{"compound": "tetragonal KRbRuS2Cl4", "space_group": "I-4m2", "method": "SCAN+rVV10", "electron effective mass [electron masses]": 0.99}
{"compound": "cubic ZrPtGe", "space_group": "F-43m", "system": "P = 3 GPa", "method": "PBEsol", "volume [Å³ per atom]": 18.8, "experiment": "ZrPtGe (Pnma) at ambient pressure: volume 16.91 Å³/atom (295 K, diffraction)"}
{"compound": "triclinic WOCl4", "space_group": "P-1", "method": "LDA", "remark": "doubtful: it includes the strain energy of another functional's geometry", "formation energy [eV per atom]": -1.34, "experiment": "WOCl4 (tetragonal, I4): formation enthalpy -671.1 kJ/mol (298 K)"}
{"compound": "orthorhombic Pr2Mn4Si3Ge", "space_group": "Amm2", "method": "MACE-MPA-0 (machine-learned potential)", "bulk modulus [GPa]": 90}
{"compound": "tetragonal CuNb2Sb3", "space_group": "P-4m2", "system": "uniaxial strain ε = -0.75% along [001]", "method": "r2SCAN+SOC", "volume [Å³ per atom]": 19.8}
{"compound": "TaSi", "space_group": "Cmcm", "method": "optB88-vdW", "density of states within about 0.2 eV of the Fermi level [states/eV per atom]": 0.538}
{"compound": "tetragonal Zr2N", "space_group": "I41/amd", "method": "r²SCAN", "lattice constant a [Å]": 4.522, "lattice constant c [Å]": 9.632, "density [g/cm³]": 6.624, "mean distance to the nearest neighbour [Å]": 2.240, "shortest distance from N to its first shell of neighbours [Å]": 2.240, "longest distance from N to its first shell of neighbours [Å]": 2.267}
{"compound": "monoclinic KAg2PO3S", "space_group": "Cm", "method": "HSE06+BSE", "refractive index at 589 nm with excitons": 2.279}
{"compound": "tetragonal Na2WOCl5", "space_group": "I4mm", "method": "PBEsol", "formation energy [eV per atom]": -1.43}
{"compound": "trigonal RbInMo2O8", "space_group": "P-3m1", "method": "LDA", "volume [Å³ per atom]": 17.4, "experiment": "volume 18.62 Å³/atom (diffraction)"}
{"compound": "Th3N4", "space_group": "R-3m", "method": "optB86b-vdW", "calculated band gap [eV]": 1.40, "experiment": "band gap 1.7 eV"}
{"compound": "tetragonal Zr2PdAg3In2", "space_group": "P-4m2", "method": "r²SCAN", "phonon-limited resistivity at 300 K [μΩ cm]": 25.9}
{"compound": "orthorhombic La2S2Te", "space_group": "Immm", "method": "HSE06", "density [g/cm³]": 4.346, "mean distance to the nearest neighbour [Å]": 2.939, "lattice constant a [Å]": 4.498, "lattice constant b [Å]": 5.499, "lattice constant c [Å]": 14.50, "mean distance from the La site to its 6 nearest neighbours [Å]": 2.991}
{"compound": "trigonal In2GaN2As", "space_group": "P3m1", "system": "at the lattice parameters of In2AlN2As", "method": "HSE06", "calculated band gap [eV]": 0.00}
{"compound": "monoclinic La4Al3Ga", "space_group": "Cm", "method": "r²SCAN", "calculated band gap [eV]": 0.00}
{"compound": "Ca2NiPtN", "space_group": "P4/mmm", "method": "optB88-vdW", "formation energy [eV per atom]": -0.90}
{"compound": "tetragonal MgCdZn2S4", "space_group": "I-42m", "method": "r2SCAN+rVV10", "calculated smallest direct gap [eV]": 2.560}
{"compound": "tetragonal AgCdHgGaTe4", "space_group": "I-4", "method": "PBEsol", "shear modulus (Hill average) [GPa]": 15.83, "Young's modulus (Hill average) [GPa]": 42.50, "highest zone-centre vibration of the computed cell [cm⁻¹]": 193.2, "energy of mixing from AgCd2GaTe4 and AgHg2GaTe4 in the I-42m structure [meV/atom]": 1.045, "Poisson's ratio (Hill average)": 0.343, "longitudinal speed of sound in a polycrystal [km/s]": 3.193}
{"compound": "MgCdSc8Zr2", "space_group": "I4/mmm", "method": "PBEsol", "density of states within about 0.4 eV of the Fermi level [states/eV per atom]": 1.400, "shear modulus (Hill average) [GPa]": 33.91, "Young's modulus (Hill average) [GPa]": 86.35, "highest zone-centre vibration of the computed cell [cm⁻¹]": 259.5, "energy of mixing from MgSc4Zr and CdSc4Zr in the P4/mmm structure [meV/atom]": -4.360, "Poisson's ratio (Hill average)": 0.273}
{"compound": "tetragonal Al2HfZn3", "space_group": "P4/mmm", "method": "r²SCAN", "volume [Å³ per atom]": 15.9}
{"compound": "triclinic KCdSbBrCl5", "space_group": "P1", "method": "SCAN+rVV10", "remark": "doubtful: it includes the strain energy of another functional's geometry", "formation energy [eV per atom]": -1.38}
{"compound": "MnS", "space_group": "Cmc21", "method": "HSE06", "largest spin moment on one atom [μB]": 4.445, "experiment": "MnS (Fm-3m): ordered moment 4.54 μB (for Mn, at 4.2 K, by neutron diffraction)"}
{"compound": "orthorhombic Ta3NbW2Ag2", "space_group": "Pmm2", "method": "PET-OMat-S (machine-learned potential)", "formation energy [eV per atom]": 0.18}
{"compound": "tetragonal BaPdZn2Si", "space_group": "I4mm", "system": "+4.5% shear deformation between [110] and [001]", "method": "r²SCAN", "remark": "without LO-TO splitting", "highest zone-center phonon [cm⁻¹]": 271}
{"compound": "cubic CuAl", "space_group": "Pm-3m", "system": "(001) biaxial strain, ε = +1.6%", "method": "PET-OMat-S (machine-learned potential)", "volume [Å³ per atom]": 13.2, "experiment": "unstrained CuAl (C2/m): volume 14.03 Å³/atom (diffraction)"}
{"compound": "orthorhombic MoRuRhPt", "space_group": "Pmmm", "method": "PET-OMat-S (machine-learned potential)", "formation energy [eV per atom]": -0.18}
{"compound": "orthorhombic BaSi6N8O", "space_group": "Imm2", "system": "P = 9 GPa", "method": "LDA", "volume [Å³ per atom]": 11.1}
{"compound": "hexagonal Hf2TiMnAl3", "space_group": "P6mm", "method": "LDA", "remark": "doubtful", "energy of mixing from Hf2Ti2Al3 and Hf2Mn2Al3 in the P6/mmm structure [meV/atom]": -39.94}
{"compound": "tetragonal LaNiCuSi2", "space_group": "I-4m2", "system": "at the lattice parameters of ZrNiCuSi2", "method": "PBEsol", "resistivity from phonons at 300 K (in the basal plane) [μΩ cm]": 24.42, "resistivity from phonons at 300 K (along c) [μΩ cm]": 16.11, "electron-phonon coupling constant λ": 0.410, "electrons' mean free path at 300 K [nm]": 6.363}
{"compound": "3C-BaOsO3", "system": "P = 16 GPa", "method": "BEEF-vdW", "lowest optical phonon at the zone centre (negative if imaginary) [cm⁻¹]": 135.4}
{"compound": "tetragonal In2Al3Sb5", "space_group": "I-4m2", "system": "P = 1 GPa", "method": "MACE-MPA-0+D3(BJ) (machine-learned potential)", "volume [Å³ per atom]": 30.5}
{"compound": "tetragonal ZrRhAu2", "space_group": "P4/mmm", "method": "HSE06", "lowest optical phonon at the zone centre (negative if imaginary) [cm⁻¹]": 85.32}